{"compound": "Ga₃Ru₂", "space_group": "I4/mmm, #139", "system": "no spin", "method": "DFT (r2SCAN)", "ΔEf [eV per atom]": -0.34}
{"compound": "LuSbO3", "space_group": "Pnma", "method": "hybrid DFT (HSE06)", "computed minimum direct band gap [eV]": 3.87}
{"compound": "Mn₆Mg₂CaP₆", "space_group": "P3̄m1, #164", "method": "r2SCAN+rVV10", "cell volume per atom [Å³ per atom]": 18.0}
{"compound": "Mn7O12", "space_group": "C2/m", "method": "DFT (r2SCAN)", "highest magnetic moment on any atom [μB]": 3.82, "saturation magnetisation μ_0M_s [T]": 0.28, "energy of the lowest non-ferromagnetic order relative to the ferromagnetic state [meV per magnetic atom]": -62}
{"compound": "γ′-PdFe₃N", "system": "transition: Curie", "method": "PBE linear response, Monte Carlo", "TC (linear response) [K]": 693}
{"compound": "Bi₂OCl₂F₂ (102̄) surface", "space_group": "P2₁/m, #11", "method": "r2SCAN+rVV10", "specific surface energy [J/m2]": 0.43}
{"compound": "bradleyite (Na₃MgCO₇P)", "method": "PBE0", "magnetic moment per atom [μB per atom]": 0.00}
{"compound": "RbTiS₂O₈", "space_group": "C2/m, #12", "method": "DFT (r2SCAN)", "cell volume per atom [Å³ per atom]": 15.9}
{"compound": "MnNi₆O₇", "space_group": "R3̄m, #166", "system": "transition: Néel", "method": "r2SCAN+U fit to orders, Monte Carlo", "antiferromagnetic ordering temperature T_N by total-energy mapping [K]": 322}
{"compound": "Ru₂LaK₂O₇", "space_group": "I4/mmm, #139", "method": "DFT (r2SCAN)", "ΔEf [eV per atom]": -1.94}
{"compound": "Co₆Fe₃Pr₂Si₉", "space_group": "I4/mmm, #139", "method": "DFT (r2SCAN)", "bulk modulus [GPa]": 175}
{"compound": "H₅O₂Cl", "space_group": "P2/m, #10", "method": "optB86b-vdW", "ΔEf [eV per atom]": -0.95}
{"compound": "ullmannite-type IrSbS", "method": "r2SCAN with spin-orbit coupling", "r2SCAN spin splitting at the valence band maximum [meV]": 238, "conduction-band-edge spin splitting calculated with r²SCAN [meV]": 72, "valley splitting energy at the top of the valence band with the r2SCAN meta-GGA [meV]": 0.000}
{"compound": "SnFeY₂O₇", "space_group": "C2/m, #12", "method": "r2SCAN+U", "mass density [g/cc]": 5.80, "E_hull (compound itself excluded from the hull) [meV/atom]": 32}
{"compound": "GaSb-I", "method": "DFT (r2SCAN)", "magnetic moment per atom [μB per atom]": 0.00}
{"compound": "wurtzite LiCl", "measured": "LiCl (Fm-3m): band gap 9.5 eV (approximate, exciton absorption not clearly separated, optical absorption)", "method": "r2SCAN0", "computed bandgap [eV]": 8.46}
{"compound": "NdIrAl4Si2", "space_group": "P4/mmm", "method": "DFT-PBE", "ΔEf [eV per atom]": -0.60}
{"compound": "MoBaO₂", "space_group": "P4/mmm, #123", "method": "r2SCAN+U", "computed bandgap [eV]": 0.35}
{"compound": "MnCo2Rh3", "space_group": "P4/mmm", "method": "DFT (r2SCAN)", "ΔEf [eV per atom]": -0.10}
{"compound": "CrS", "space_group": "P4/nmm, #129", "method": "r2SCANh", "magnetic moment per atom [μB per atom]": 0.00}
{"compound": "YbPSO₇", "space_group": "P1, #1", "method": "DFT (r2SCAN)", "remark": "the magnetic order is undecided", "magnetic moment per atom [μB per atom]": 0.10}
{"compound": "Ca4MgCdSb4", "space_group": "Cm", "method": "DFT (r2SCAN)", "cell volume per atom [Å³ per atom]": 30.1}
{"compound": "ReMnLi₂O₆", "space_group": "R3, #146", "method": "DFT (r2SCAN)", "remark": "the magnetic order is undecided", "highest magnetic moment on any atom [μB]": 3.93, "saturation magnetisation μ_0M_s [T]": 0.12, "energy of the lowest non-ferromagnetic order relative to the ferromagnetic state [meV per magnetic atom]": -27.2}
{"compound": "Na3ScF6", "space_group": "R3", "measured": "Na3ScF6 (β, P21/c): density 2.87 g/cm³ (X-ray density, X-ray diffraction)", "method": "DFT (r2SCAN)", "mass density [g/cc]": 2.83, "atomization energy per atom [eV per atom]": 4.77}
{"compound": "Li₈B₂N₆C", "space_group": "C2/m, #12", "method": "r2SCAN+rVV10", "cell volume per atom [Å³ per atom]": 9.6}
{"compound": "BiEuLi", "space_group": "Pnma, #62", "method": "r2SCAN+rVV10", "ΔEf [eV per atom]": -0.97}
{"compound": "Ca(OH)2·H2O", "space_group": "Cm", "method": "r2SCAN+rVV10", "magnetic moment per atom [μB per atom]": 0.00}
{"compound": "marcasite-type FeSe2", "space_group": "Pnnm", "measured": "bulk modulus 114.1 GPa (marcasite-type orthorhombic, single crystal, 300 K, single-crystal X-ray microdiffraction in diamond anvil cell)", "method": "DFT-PBE", "bulk modulus [GPa]": 120}
{"compound": "Zn₁₅Ni₂Ca₂", "space_group": "R3̄m, #166", "method": "DFT (r2SCAN)", "cell volume per atom [Å³ per atom]": 15.3}
{"compound": "Sc4Ru7SiAs5", "space_group": "I4mm", "method": "a learned potential, at 300 K with vibrations, on a structure that the potential relaxed and DFT didn't", "finite-temperature volume V at 300 K (MLIP, vibrations included) [Å³ per atom]": 15.45}
{"compound": "Mg₂CuCsSe₃", "space_group": "P4₂/mmc, #131", "method": "r2SCAN+rVV10", "magnetic moment per atom [μB per atom]": 0.00}
{"compound": "CoPt2", "space_group": "Immm", "method": "DFT (r2SCAN)", "cell volume per atom [Å³ per atom]": 14.1}